TaNb3CN3 (P3m1) by HSE → density of states within about 0.2 eV of the Fermi level 0.236 states/eV per atom
TaPdGe (P-6m2) by r²SCAN (remark: doubtful) → mean Fermi velocity 3.221 10⁵ m/s
Te (P3₁21), under +1.5% shear between [0001] and [11̄00] by GGA-PBEsol (remark: doubtful: it relaxed to a cell whose proportions differ from the given one's by over 8%) → lowest optical phonon at the zone centre (negative if imaginary) 81.33 cm⁻¹
InAlAsSb (P4̄m2) by LDA (remark: doubtful: it includes the strain energy of another functional's geometry) → energy of formation -0.19 eV/atom
TiHfCAs (P6̄m2) by GGA-PBEsol (remark: without LO-TO splitting) → top optical phonon 567 cm-1
CsLiPdF6 (P312) by r2SCAN+D3(BJ)-ATM → calculated band gap 2.77 eV
BaPdRhGe₂ (I4̄m2), using the BaCoRhGe₂ cell parameters by GGA-PBEsol → resistivity times mean free path, ρλ (along c) 13.58 10⁻¹⁶ Ω m²
Zr₄In₂BN (P3̄m1) by MACE-MPA-0 (machine-learned potential) → bulk modulus 114 GPa
D03 Mn₃Si by AM05 → density of states within about 0.2 eV of the Fermi level 1.073 states/eV per atom, mean Fermi velocity 1.770 10⁵ m/s, spin polarisation near the Fermi level 65.77 %, largest spin moment on one atom 2.034 μB; vs experimental value: ordered moment 1.72 μB (single crystal, for Mn, single-crystal neutron diffraction)
SnPt2S4Se2 (P3m1), +3% uniaxial strain along [1-100] by rVV10 (remark: doubtful: the gap is so narrow that the bands may be crossed or inverted) → calculated smallest direct gap 0.694 eV
YAu (Cmcm), using the YPd cell parameters by MS-PBEl → density of states within about 0.2 eV of the Fermi level 0.669 states/eV per atom, mean Fermi velocity 4.075 10⁵ m/s
Sr₂Ir₂InSi (P4mm) by GGA-PBEsol → elastic constant C33 53.88 GPa, elastic constant C44 27.81 GPa, Drude plasma energy (mean over directions) 3.114 eV, Drude plasma energy (in the basal plane) 3.054 eV, Drude plasma energy (along c) 3.229 eV, resistivity times mean free path, ρλ (mean over directions) 22.15 10⁻¹⁶ Ω m²